crystal, symmetry, case, measured, theory, remark, result
In3AuBa2, No. 8, at 2 GPa, -, DFT (PBEsol), without LO-TO splitting, highest phonon wavenumber at q = 0 (without LO–TO splitting) 147 cm-1
SnGe2Si5, I-42m, -, -, HSE06 hybrid DFT, -, "theoretical direct gap Eg,dir 1.054 eV"
YPSe4, P-1, at 1 GPa, -, DFT-LDA, -, average volume per atom 24.1 Å^3/atom
SnBiAgS4, No. 74, -, -, HSE06 hybrid DFT, -, "theoretical direct gap Eg,dir 1.365 eV"
BiAsTa2O8, P-1, -, -, rVV10, -, average electron effective mass 1.37 mₑ
Al8CoFeCr2, No. 139, -, -, PET-OMat-S (machine-learned potential), not the ground state, B0 129 GPa
Cu7Si, No. 225, -, -, GFN1-xTB (tight binding), -, average volume per atom 13.9 Å^3/atom
Mg5CdZn4Sn2, I4/mmm, -, -, HISS, doubtful: the cell and its end members may not have kept one structure, mixing enthalpy with respect to P4/mmm Mg3Zn2Sn and P4/mmm Cd3Zn2Sn -5.316 meV atom⁻¹
AlWO4, No. 65, -, AlWO4 (C2/m): volume = 9.78 Å³/atom (diffraction), vdW-DF3-opt2, -, average volume per atom 10.1 Å^3/atom
AlSb, -, -, -, r2SCAN meta-GGA, -, maximum phonon frequency at Γ (simulation cell) 314.1 cm-1
In2B4As3Bi3, No. 156, -, -, DFT (PBEsol), -, lowest zone-center optical phonon frequency (negative if imaginary) 29.01 cm-1
SrBaI2Cl2, No. 160, -, -, r2SCAN meta-GGA, -, average volume per atom 38.7 Å^3/atom